Computed values

TaPt2S3Se3 [#156] | HSE06+D3(BJ) | volume: 18.9 Å³ per atom
Ta2W4Mo [#166] | BEEF-vdW | formation energy from the elements: -0.12 eV atom⁻¹
La3Hg2 [#139] | HSE06 | frequency of the lowest Γ-point optical mode (negative values denote imaginary frequencies): 37.93 1/cm
Mg2TiSn [#123] | HSE06 | DOS near EF (about ±0.2 eV): 0.392 states/eV per atom | mean Fermi velocity ⟨vF⟩: 5.016 10⁵ m/s | Hill-averaged shear modulus GH: 52.05 GPa | Young's modulus E in the Hill approximation: 126.5 GPa | c11: 138.2 GPa | c12: 54.44 GPa
MgZn2In2O6 [#160] | HSE06 | calculated band gap: 2.64 eV
TiMnRhGe [F-43m], -1.6% biaxial strain in the (001) plane | LAK | volume: 13.4 Å³ per atom
ZrIr [#63] | HSE06 | volume: 17.5 Å³ per atom [measured: ZrIr (Pm-3m): volume = 18.26 Å³/atom (diffraction)]
YTl2BiSe4 [#10] | HLE16 | electron effective mass m*: 0.29 m0
AgAl3P2Te2 [#115] | MGGAC | harmonic average of the effective mass of holes over crystal directions: 0.692 m0
Hf3WC4 [#221] | LAK | formation energy from the elements: -0.73 eV atom⁻¹
ordered Mg0.4Zn0.6O [#119], biaxially strained by -3% in the (001) plane, cell otherwise fixed | PBEsol | strain energy per atom: 21.12 meV atom⁻¹ | average in-plane stress (tensile positive): -9.767 GPa
BaSrCdAs2 [#36], -2% isotropic strain within the (001) plane | HSE06 | calculated Eg^dir: 1.194 eV | strain energy per atom: 6.883 meV atom⁻¹ | average in-plane stress (tensile positive): -1.832 GPa
Hf2Rh [P-3m1] | HSE06 | calculated band gap: 0.00 eV [measured: Hf2Rh (Ti2Ni type, Fd-3m): band gap = 0 eV (a metal, no gap)]
ScNbMoGa [P4mm] | HISS | calculated band gap: 0.00 eV
ordered Ge0.125Si0.875 [#25] | Tersoff (force field) | volume: 20.3 Å³ per atom
La2Pd2O3N [Fmmm], on the lattice of La2Ni2O3N | PBEsol (remark: without LO-TO splitting) | ω_max(Γ): 946 1/cm
Ti3CuN [#194] | MS2 | DOS near EF (about ±0.2 eV): 0.693 states/eV per atom
Sr3Ag2Mg2P4 [#164], biaxially strained by +2% in the (10-10) plane, cell otherwise fixed | LDA | calculated Eg^dir: 0.375 eV
MnWO4 (manganese tungsten oxide) [#2] | HSE06 (remark: not the ground state) | volume: 11.6 Å³ per atom [measured: MnWO4 (P2/c): volume = 11.50 Å³/atom (diffraction)]
B4P2AsSb [#115] | PET-OMAD-S (machine-learned potential) | c44: 117.9 GPa | Poisson's ratio (Hill): 0.204 | empirically estimated Vickers hardness: 15.39 GPa | isotropic aggregate VP: 7.673 km/s | aggregate shear-wave velocity VS: 4.678 km/s | elastic Debye temperature θD: 646.8 K
YIr2B2 [#70] | r2SCAN+SOC | formation energy from the elements: -0.84 eV atom⁻¹
ZrNi2In [#194] | PBEsol | DOS near EF (about ±0.2 eV): 0.660 states/eV per atom | Hill-averaged shear modulus GH: 59.12 GPa | Young's modulus E in the Hill approximation: 157.2 GPa | c11: 242.5 GPa | c12: 121.8 GPa | c13: 104.7 GPa
RbKCdTe2 [I-4m2] | PBEsol | electron effective mass m*: 0.11 m0
Sr3InO [#221], -2% isotropic strain within the (001) plane | HSE06 (remark: without LO-TO splitting) | ω_max(Γ): 245 1/cm
ordered In0.75Al0.25Sb0.25As0.75 [#38] | PBEsol | frequency of the lowest Γ-point optical mode (negative values denote imaginary frequencies): 38.68 1/cm
RuPt [P4/mmm], +4.5% shear strain between [100] and [001] | PET-OMAD-S (machine-learned potential) | strain energy per atom: 17.76 meV atom⁻¹ | shearing stress (τ): 8.946 GPa
AlB2-type zirconium boride, -2.4% uniaxial strain parallel to [1-100] | PBEsol | volume: 9.9 Å³ per atom [measured: unstrained ZrB2 (P6/mmm): volume = 10.18 Å³/atom (diffraction)]
InGa2Al3P6 [P3m1] | HSE06 | frequency of the lowest Γ-point optical mode (negative values denote imaginary frequencies): 45.40 1/cm
B2CSe [#122] | HSE06 | volume: 9.7 Å³ per atom
Sc2S3 (discandium trisulfide) [#167], +0.8% isotropic strain within the (11-20) plane | LDA | calculated Eg^dir: 1.530 eV [measured: unstrained Sc2S3 (Fddd): band gap = 2.8 eV]
CdHe2HfF6 [#225] | PBEsol (remark: doubtful) | harmonic average of the effective mass of holes over crystal directions: 0.968 m0
Ta2ZnAl [Amm2], +2% biaxial strain in the (001) plane | r2SCAN+SOC | DOS near EF (about ±0.2 eV): 0.435 states/eV per atom | mean Fermi velocity ⟨vF⟩: 3.984 10⁵ m/s | strain energy per atom: 13.28 meV atom⁻¹ | average in-plane stress (tensile positive): 6.419 GPa